Ru2GeSn (P4/mmm) by PBEsol -> softest optical mode frequency at q = 0 (negative if unstable) 105.6 cm⁻¹, phonon-induced electrical resistivity parallel to the basal plane at 300 K 9.109 micro-ohm cm, phonon contribution to the c-axis resistivity at 300 K 11.85 micro-ohm cm, electron-phonon coupling strength λ 0.272, electron mean free path at 300 K 19.27 nm
Sn2Sc2Te5 (No. 164) by rVV10 -> volume 32 Å3/atom
NbAuAl (No. 107) by PBEsol -> aggregate compressional wave velocity VP 4.857 km s⁻¹, polycrystalline shear wave velocity 2.423 km s⁻¹, θD from elastic constants 319.2 K
ScHfTaO6 (P42nm) by r2SCAN+D3(BJ)-ATM (remark: without LO-TO splitting) -> top zone-centre optical mode 841 cm⁻¹
SrAg2Se2 (No. 164) by PBEsol -> volume 24 Å3/atom
CoC2N2S2 (No. 2) by HSE06 (remark: doubtful: it includes the strain energy of another functional's geometry) -> formation enthalpy 0.1 eV/atom; vs lab value: CoC2N2S2 (C2/m): formation enthalpy = 24.2 kcal/mol, or 0.15 eV/atom (298 K, thiocyanate)
ZrCuGa (P-6m2) by SevenNet-0 (machine-learned potential) (remark: doubtful: it relaxed to a cell whose proportions differ from the given one's by over 8%) -> Voigt–Reuss–Hill shear modulus 36.22 GPa, Hill-averaged Young's modulus 98.95 GPa, elastic stiffness coefficient c11 198.9 GPa, elastic stiffness coefficient c12 109.7 GPa, elastic stiffness coefficient c13 108.2 GPa, elastic stiffness coefficient c33 117.7 GPa
K2Li2SnTe4 (Fmm2), +1.2% biaxial strain in the (001) plane by r2SCAN -> static dielectric constant κ 10
LuGeBi (Cmcm), on the lattice of YGeBi by PBEsol -> average nearest-neighbour interatomic distance 2.934 angstrom, ⟨dNN⟩ (Lu site, 12-fold coordination) 3.281 angstrom
ω-titanium by PBEsol -> volume 16 Å3/atom; vs lab value: Ti (P63/mmc): volume = 17.66 Å³/atom (diffraction)
NbFe5 (No. 216), at 6 GPa by PET-OMat-S (machine-learned potential) -> volume 12 Å3/atom
Cs4BeAs2 (No. 166) by LDA -> calculated electronic band gap 0.9 eV
ZrSiO4 (I41/amd) by r2SCAN -> average lattice thermal conductivity at 300 K 22.47 W/mK, basal-plane (⊥ c) lattice thermal conductivity at T = 300 K 21.33 W/mK, lattice thermal conductivity κL along c at 300 K 24.75 W/mK, orientation-averaged phonon thermal conductivity at 300 K for isotopically pure material 22.94 W/mK; vs lab value: thermal conductivity = 6.1 W/(m K) (zircon, ceramic), thermal conductivity = 0.0401 W/(cm K), or 4.01 W/(m K) (zircon, single crystal, in the basal plane, 318.7 K, natural crystal with some impurity), thermal conductivity = 4.05 W/(m K) (zircon, single crystal, along c, 311 K, natural mineral, high vacuum apparatus)
ordered Cd0.25Hg0.75Te (No. 121) by Stillinger-Weber (force field) -> volume 34 Å3/atom
LiZnN (lithium zinc nitride) (No. 216) by AM05 -> calculated electronic band gap 0.7 eV; vs lab value: band gap = 1.91 eV (at an unstated temperature)
Sc2PSe (No. 123) by r2SCAN -> calculated electronic band gap 0.0 eV
CaAg3Ga (No. 107), on the lattice of SrAg3Ga by MS1 -> average DOS within approximately ±0.2 eV of the Fermi level 0.402 states/eV per atom
GeO2 (germanium oxide) (No. 122) by PBEsol -> static dielectric constant κ 5; vs lab value: GeO2 (phase not stated): static permittivity = 7.44 (in the basal plane, 298 K, infrared)
ordered BeZnS0.5Te1.5 (No. 25) by PBEsol -> formation enthalpy -0.4 eV/atom
Ti2TaAl (Fm-3m) by rev-vdW-DF2 (remark: doubtful: it includes the strain energy of another functional's geometry) -> formation enthalpy -0.2 eV/atom
YLiO2 (No. 166) by HSE06 -> crystallographic density Dx 3.558 g/cc, average nearest-neighbour interatomic distance 1.898 angstrom, lattice constant a 3.464 angstrom, c-axis length 17.22 angstrom, ⟨dNN⟩ (Li site, 2-fold coordination) 1.770 angstrom; vs lab value: YLiO2 (phase not stated): density = 4.12 g/cm³
LaYW2N6 (Amm2) by r2SCAN -> crystallographic density Dx 7.794 g/cc, average nearest-neighbour interatomic distance 1.969 angstrom, lattice constant a 6.174 angstrom, cell parameter along the b axis 3.482 angstrom, c-axis length 13.47 angstrom, mean Y–neighbor distance (7 nearest neighbors) 2.465 angstrom
ordered In0.875Al0.125P (No. 216) by LDA -> calculated minimum direct energy gap 0.869 eV
MgZn4Te3Se2 (P1) by MACE-MPA-0 (machine-learned potential) -> polycrystalline shear wave velocity 2.031 km s⁻¹, θD from elastic constants 222.7 K
MgBe5S2Te4 (P3m1), -3% uniaxial strain along [0001] by TPSSh -> calculated minimum direct energy gap 1.915 eV, strain-induced change in total energy 8.088 meV per atom, uniaxial stress σ (positive in tension) -3.985 GPa
ordered Sc0.5Al0.5N (No. 166) by r2SCANh -> calculated electronic band gap 1.8 eV
Cu2CdGeSe3Te (No. 8), -0.5% uniaxial strain along [010] by MACE-MPA-0 (machine-learned potential) -> volume 25 Å3/atom
CoAlSi (No. 11), at 3 GPa by PBEsol -> softest optical mode frequency at q = 0 (negative if unstable) 182.4 cm⁻¹
CaPbC4N4S4 (No. 5) by optB88-vdW (remark: doubtful) -> hole conductivity effective mass (directional harmonic mean) 1.538 mₑ
MgZnGeSe2S2 (No. 5) by r2SCAN -> electron band mass 0.28 mₑ
LaHS2 (No. 11) by HISS (remark: doubtful) -> hole conductivity effective mass (directional harmonic mean) 0.673 mₑ
ordered NbRhSb0.25P0.75 (No. 215) by HSE06 -> formation enthalpy -0.6 eV/atom